First-principles data

Compound	Symmetry	System	Method	Result	lab value
δ′-Ti2N	I41/amd	biaxially strained by +3% in the (001) plane	DFT-PBEsol	total density of states (TDOS) at E_F 0.505 states/eV per atom; E_strained − E_unstrained 30.18 meV/atom; average in-plane normal stress (+ tensile, − compressive) 12.12 GPa	-
beta-MnO2	P42/mnm	+2.4% biaxial strain in the (001) plane	PW91	total density of states (TDOS) at E_F 0.265 states/eV per atom; largest on-site spin moment 2.378 μ_B	unstrained MnO2 (P42/mnm): ordered moment 2.34 μB (for Mn)
Pb1 Tl1	R-3m	-	DFT-PBE	total density of states (TDOS) at E_F 0.480 states/eV per atom; mean Fermi speed 10.89 10⁵ m/s; G_Hill 8.43 GPa; VRH-averaged elastic modulus E 23.34 GPa; elastic stiffness c11 48.63 GPa; elastic stiffness c12 27.88 GPa	-
cubic GeTe	-	-	DFT-PBE	total density of states (TDOS) at E_F 0.009 states/eV per atom	-
B1 In1 P2	R3m	under 4.5 GPa pressure	TPSS	total density of states (TDOS) at E_F 0.171 states/eV per atom; mean Fermi speed 4.679 10⁵ m/s	-
C2 V1 W1	P-6m2	-	DFT-PBEsol	total density of states (TDOS) at E_F 0.512 states/eV per atom; mean Fermi speed 4.908 10⁵ m/s	-
C1 Ge2 Si5 Sn2	Imm2	under 6 GPa pressure	DFT-PBEsol	total density of states (TDOS) at E_F 0.133 states/eV per atom	-
Mn4 N1	Pm-3m	biaxially strained by -2.4% in the (111) plane	DFT-PBEsol	total density of states (TDOS) at E_F 0.962 states/eV per atom; spin polarization around the Fermi energy 62.20 %; largest on-site spin moment 2.833 μ_B; E_strained − E_unstrained 18.70 meV/atom; average in-plane normal stress (+ tensile, − compressive) -13.13 GPa	unstrained Mn4 N1 (Pm-3m): ordered moment 3.8 μB (for Mn, 1a site)